Simulation summary

CHGNet 0.3.0 (machine-learned potential) gives FeAlO$_{4}$ (space group I4$_{1}$md) a volume per atom of 9.7 Å3/atom.

r2SCAN gives Cu$_{2}$ZnPbS$_{4}$ (space group Ama2) a volume per atom of 20.6 Å3/atom.

Experiment gives Gd3Ga5O12 (Ia-3d) a volume of 11.87 Å³/atom (diffraction). PET-OMat-S (machine-learned potential) predicts that GGG (GGG) has a volume per atom of 12.2 Å3/atom.

LDA predicts that Ni7Sn (space group P-6m2) has a theoretical band gap E$_{g}$ of 0.00 eV.

PBEsol gives Y5Ge2O12 (space group C2/m) a density of electronic states g(E) within roughly 0.4 eV on either side of the Fermi level of 0.643 states/eV per atom.

r2SCAN predicts that Ru$_{3}$RhNiAl$_{5}$ (space group P4mm) has a G$_{VRH}$ of 115.4 GPa, an E$_{Hill}$ of 292.1 GPa, a C$_{11}$ of 335.4 GPa, a C$_{12}$ of 146.2 GPa, a C$_{13}$ of 137.5 GPa and a C$_{33}$ of 359.8 GPa.

PBEsol predicts that Rb$_{2}$ZnCl$_{2}$Br$_{2}$ (space group I4/mmm) (remark: without LO-TO splitting) has an ω$_{max}$(Γ) of 197 cm-1.

PBEsol gives K2NaGeOF5 (space group I4mm) (+2.25% biaxial strain in the (110) plane, other dimensions held) a hole eff. mass (directional harmonic avg.) of 2.731 m0, a total energy per atom referenced to zero strain of 2.847 meV/atom and a direction-averaged in-plane stress σ$_{ip}$ (positive for tension) of 1.904 GPa.

r2SCAN gives V$_{2}$Pd$_{2}$GeSi (space group Pmc2$_{1}$) an E$_{f}$ of -0.45 eV/atom.

Experiment gives unstrained SiC (α, wurtzite, P63mc) an electron mass of 0.6 m_e. mBJ gives 8H-carborundum (biaxially strained by -2.4% in the (11$\bar{2}$0) plane) an electron band mass of 0.42 m0.

r2SCAN predicts that nickel orthotitanate (space group Fd$\bar{3}$m) has a volume per atom of 10.3 Å3/atom.

r2SCAN gives TiAuNiGa (space group F-43m) a volume per atom of 14.6 Å3/atom.

PET-OMat-S (machine-learned potential) gives Mg$_{3}$Sn$_{2}$S$_{2}$Te$_{3}$ (space group R3m) (remark: without LO-TO splitting) an ω$_{max}$(Γ) of 272 cm-1.

HSE06 gives Pb$_{2}$CdSSe$_{2}$ (space group I4mm) a theoretical band gap E$_{g}$ of 0.46 eV.

r2SCAN predicts that CrPt5As (space group P4/mmm) has a density of electronic states g(E) within roughly 0.2 eV on either side of the Fermi level of 0.735 states/eV per atom, a spin polarization around the Fermi energy of 70.68 % and a largest on-site spin moment of 3.081 Bohr magnetons.

r2SCAN gives NiBi$_{2}$O$_{6}$ (space group Pnnm) a volume per atom of 13.9 Å3/atom.

HSE06 gives CaPt$_{2}$ZnGa (space group P4/nmm) a volume per atom of 18.6 Å3/atom.

r2SCAN+D3(BJ) gives C$_{4}$H$_{6}$N$_{2}$Se$_{2}$Ge (space group Pmmn) a volume per atom of 14.0 Å3/atom.

When MgB4 (Pnma) is measured, the volume is 9.04 Å³/atom (diffraction). HSE06 predicts that magnesium tetraboride (space group Pnma) has a volume per atom of 8.8 Å3/atom.

PBEsol predicts that Y2FeCo3 (space group R-3m) has a volume per atom of 14.8 Å3/atom.

PBEsol gives Sc2Rh4Zn2B (space group I4/mmm) an E$_{f}$ of -0.72 eV/atom.

SevenNet-l3i5 (machine-learned potential) predicts that TaTi$_{3}$V$_{6}$W$_{2}$ (space group R$\bar{3}$m) (R$\bar{3}$m atomic arrangement with 12% mixed pairs) has a volume per atom of 15.6 Å3/atom.

r2SCAN predicts that ScIrCoGe (space group F$\bar{4}$3m) (under an applied pressure of 10 GPa) has a net spin moment of 0.25 μB per atom.

PBEsol gives Ir3Co2 (space group Cmmm) an aggregate compressional wave velocity V$_{P}$ of 5.408 km s⁻¹, a speed of sound (shear waves, polycrystal) of 3.013 km s⁻¹ and a Debye temperature from elastic constants of 428.2 K.